Task: estimate the hybrid DFT (HSE06) result for Ta2MoIr in P4/mmm.
Answer: V/N 16.3 Å³ per atom

Task: estimate the DFT (PBEsol) result for Sr₂AuCu in R3m.
Answer: V/N 32.2 Å³ per atom

Q: What does PET-OMat-S (machine-learned potential) give for Ti₆Al₂N in P3̄m1?
A: The V/N is 15.2 Å³ per atom.

Task: estimate the SevenNet-l3i5 (machine-learned potential) result for Hf₂Ru in P4/mmm.
Answer: V/N 19.0 Å³ per atom

Q: What does DFT (r2SCAN) give for NaAgLiSb in P6₃mc?
A: The V/N is 22.0 Å³ per atom.

Q: What does DFT (PBEsol) give for SrIrZnGa in R3m?
A: The V/N is 22.0 Å³ per atom.

Task: estimate the PET-OMat-S (machine-learned potential) result for SrCaWMoO₈ in I4̄.
Answer: V/N 14.4 Å³ per atom

Task: estimate the hybrid DFT (HSE06) result for MgLaNi₂P₂ in P3̄m1 ((112̄0) plane strained biaxially by -1%).
Answer: V/N 15.6 Å³ per atom

Q: What does hybrid DFT (HSE06) give for TiCoGe₂Si₂ in R3m?
A: The V/N is 15.1 Å³ per atom.

Q: What does DFT (PBEsol) give for Ag₂CdSiSSe₃ in Cm ((001) plane strained biaxially by +2%)?
A: The V/N is 24.3 Å³ per atom.

Task: estimate the r²SCAN+rVV10 result for γ′-tetracobalt nitride.
Answer: V/N 10.1 Å³ per atom

Q: What does rev-vdW-DF2 give for tellurium disulfide (TeS₂) in C2 ((100) plane strained biaxially by +2.4%) (remark: doubtful: it relaxed to a cell whose proportions differ from the given one's by over 8%)?
A: The V/N is 25.7 Å³ per atom.

Q: What does PBEsol+D3 give for bismuth selenide (Bi₂Se₃) in R3̄c?
A: The V/N is 30.3 Å³ per atom.
In the lab, Bi2Se3 (R-3m) shows a volume of 28.38 Å³/atom (diffraction).

Task: estimate the rVV10 result for TiClI₃ in P6₃mc (at 6 gigapascals).
Answer: V/N 30.9 Å³ per atom

Task: estimate the SevenNet-0 (machine-learned potential) result for VFeCoGa in F-43m (-0.8% biaxial strain in the (001) plane).
Answer: V/N 11.8 Å³ per atom

Task: estimate the HISS+SOC result for InAl₂SbAs₂ in Immm.
Answer: V/N 21.5 Å³ per atom